According to rVV10, CBrN (space group Pmmn) has a wavenumber of the lowest-lying optical phonon at the Brillouin zone centre (negative if imaginary) of 55.48 1/cm.
At the DD-r2SCANH level, indium monosulfide (space group R3m) shows a calculated lowest direct band-gap energy E<sub>dir</sub> of 2.062 eV. Measurements on InS (Pnnm) find a smallest direct gap of 2.45 eV (single crystal, 290 K, electroreflectance).
According to HISS, Mo<sub>2</sub>AlRh (space group Cmmm) (remark: doubtful) has an electronic density of states near the Fermi level (within about 0.2 eV) of 0.449 states/eV per atom and a ⟨v<sub>F</sub>⟩ of 6.066 10⁵ m/s.
At the HSE level, Al<sub>2</sub>BP<sub>3</sub> (space group Imm2) (biaxially strained by +2.25% in the (001) plane) shows a calculated E<sub>g</sub> of 1.56 eV.
According to LDA, Ba<sub>2</sub>MgP<sub>2</sub> (space group Cmc2<sub>1</sub>) has a calculated E<sub>g</sub> of 0.86 eV.
At the AM05+U level, AgCuAl2Se4 (space group I-42m) shows a volume of 22.8 Å3/atom.
At the r²SCAN level, Ir<sub>2</sub>Hg<sub>5</sub> (space group C2/m) (remark: without LO-TO splitting) shows a maximum zone-center phonon frequency (no LO-TO splitting) of 173 1/cm.
At the GGA-PBEsol level, Zr<sub>3</sub>HfTi<sub>2</sub>Ge<sub>2</sub>Si (space group Amm2) shows a calculated E<sub>g</sub> of 0.00 eV.
According to PBEsol+D3(BJ), CuGa<sub>3</sub>As<sub>2</sub>Se<sub>2</sub> (space group P-4m2) has a volume of 21.8 Å3/atom.
According to HSE03, BaPt (space group P63/mmc) has a calculated E<sub>g</sub> of 0.00 eV.
At the r²SCAN level, zinc aluminate spinel (space group Fd-3m) shows a volume of 9.4 Å3/atom. Experimentally, ZnAl2O4 (Fd-3m) has a volume of 9.46 Å³/atom (diffraction).
According to PET-OMat-S (machine-learned potential), Na2LiSbSe4 (space group I-4) (remark: without LO-TO splitting) has a maximum zone-center phonon frequency (no LO-TO splitting) of 371 1/cm.